Computed values

B8 barium monoxide / GGA-PBEsol / total (electronic + ionic) dielectric constant: 26.3 [experimental value: BaO (Fm-3m): static permittivity = 32.8]
CaC2-type barium peroxide, +2% isotropic strain within the (110) plane / GGA-PBE / total (electronic + ionic) dielectric constant: 22.6 [experimental value: unstrained BaO2 (I4/mmm): static permittivity = 10.7 (298 K, at 2 MHz)]
CaMgAsI (Pmm2) / GGA-PBE / total (electronic + ionic) dielectric constant: 9.7
Ba2ZrTiO6 (#99) / GGA-PBEsol / total (electronic + ionic) dielectric constant: 53.1
BiTeCl (P63mc), -0.8% biaxial strain in the (0001) plane / PBE+D3(BJ) (remark: doubtful) / total (electronic + ionic) dielectric constant: 23.2
HfSi3O8 (#21) / GGA-PBEsol / total (electronic + ionic) dielectric constant: 13.6
potassium hydrogen fluoride (#140), +1.5% strain applied along the [100] axis / LDA / total (electronic + ionic) dielectric constant: 5.3
nitratine (NaNO3) (R-3c), +0.75% biaxial strain in the (0001) plane / GGA-PBEsol / total (electronic + ionic) dielectric constant: 5.5 [experimental value: unstrained NaNO3 (R-3c): static permittivity = 6.85 (at 166 kHz)]
zinc-blende aluminum arsenide, +2.4% strain applied along the [001] axis / GGA-PBE / total (electronic + ionic) dielectric constant: 11.7 [experimental value: unstrained AlAs (zincblende, F-43m): static permittivity = 10.1 (300 K)]
InGaAlP3 (Cm) / GGA-PBEsol / total (electronic + ionic) dielectric constant: 12.4
cubic tricesium hexafluoroaluminate / GGA-PBEsol / total (electronic + ionic) dielectric constant: 12.2
ZrTi2O6 (C2) / GGA-PBEsol / total (electronic + ionic) dielectric constant: 7.0
RbO3Cl (#160), +1.6% [1-100] uniaxial strain, lateral dimensions fixed / GGA-PBE / total (electronic + ionic) dielectric constant: 5.9
scheelite strontium tungstate (#88), +1.2% strain applied along the [001] axis / GGA-PBEsol / total (electronic + ionic) dielectric constant: 9.4 [experimental value: unstrained SrWO4 (scheelite, I41/a): static permittivity = 8.1 (ceramic, at microwave frequency)]
ScInAl2N4 (#156), at p = 4.5 GPa / r²SCAN / total (electronic + ionic) dielectric constant: 10.3
Al2SeS (#187) / PBE+D4 / total (electronic + ionic) dielectric constant: 8.3
α-GaPO4 (P3121) / GGA-PBEsol / total (electronic + ionic) dielectric constant: 5.9 [experimental value: static permittivity = 6.2 (single crystal, in the basal plane, 293 K, dielectric measurement at 50 kHz)]
NaYbSe2 (#166) / GGA-PBEsol / total (electronic + ionic) dielectric constant: 14.0
cubic Ca3PCl3 / GGA-PBE / total (electronic + ionic) dielectric constant: 10.7
LuGaO3 (#156), -2.4% isotropic strain within the (0001) plane / GGA-PBEsol / total (electronic + ionic) dielectric constant: 11.5
KSnP (P63mc) / GGA-PBEsol (remark: doubtful) / total (electronic + ionic) dielectric constant: 12.1
GaAlO3 (#155), +0.5% isotropic strain within the (0001) plane / GGA-PBEsol / total (electronic + ionic) dielectric constant: 13.0
YGaN2 (P3m1) / GGA-PBE (remark: doubtful) / total (electronic + ionic) dielectric constant: 15.1
K4NaCl5 (#87), at p = 4 GPa / GGA-PBE / total (electronic + ionic) dielectric constant: 4.9
Na2NiO2 (#71) / GGA-PBE (remark: doubtful) / total (electronic + ionic) dielectric constant: 8.9
mercury(II) fluoride (#225), at p = 10 GPa / GGA-PBEsol (remark: doubtful) / total (electronic + ionic) dielectric constant: 8.5
sodium hydride (#225) / r2SCAN+D3(BJ)-ATM / total (electronic + ionic) dielectric constant: 8.1
ScInN2 (R-3m) / GGA-PBEsol / total (electronic + ionic) dielectric constant: 42.9
zinc-blende beryllium selenide (#216) / GGA-PBEsol / total (electronic + ionic) dielectric constant: 7.7
zirconium oxide (#137), +1% strain applied along the [110] axis / GGA-PBEsol / total (electronic + ionic) dielectric constant: 55.9 [experimental value: unstrained ZrO2 (tetragonal, P42/nmc): static permittivity = 26 (ceramic, 298 K, at 100 kHz)]
Zr4CoIr3Sb4 (#215), fixed Ti4CoIr3Sb4 cell / GGA-PBEsol / total (electronic + ionic) dielectric constant: 21.2
SrCaO2 (#166) / LDA / total (electronic + ionic) dielectric constant: 16.6